Calculated properties

Formula & Space group & System & Theory & Result & experiment \\
\hline
2H-WSe2 & P63/mmc & - & LDA+SOC & hole mass (harmonic mean over directions) 0.805 m_e; shear modulus (Hill average) 42.85 GPa; Young's modulus (Hill average) 101.8 GPa; elastic constant C11 210.0 GPa; elastic constant C12 39.74 GPa & WSe2 (1H monolayer, P63/mmc): hole mass 0.4 m_e (monolayer, doped, scanning SET compressibility); WSe2 (P63/mmc): Young's modulus 258.6 GPa (monolayer) \\
orthorhombic W$_3$MoSe$_8$ (tungsten molybdenum selenide) & Pmm2 & biaxially strained by +4.5% in the (010) plane, cell otherwise fixed & GFN1-xTB (tight binding) & hole mass (harmonic mean over directions) 0.638 m_e; energy relative to the unstrained cell 43.04 meV/atom; mean in-plane stress, positive in tension 7.373 GPa & - \\
monoclinic InGaAlP$_3$ (indium gallium aluminum phosphide) & Cm & - & PBEsol & hole mass (harmonic mean over directions) 0.254 m_e; shear modulus (Hill average) 42.52 GPa; Young's modulus (Hill average) 108.2 GPa; Poisson's ratio (Hill average) 0.272; Vickers hardness (empirical estimate) 6.421 GPa & - \\
2H-SiC & P63mc & -1.5% uniaxial strain along [11-20] & rev-vdW-DF2 & hole mass (harmonic mean over directions) 0.694 m_e; energy relative to the unstrained cell 3.598 meV/atom; uniaxial stress, positive in tension -7.414 GPa & unstrained SiC (6H, P63mc): hole mass 1 m_e \\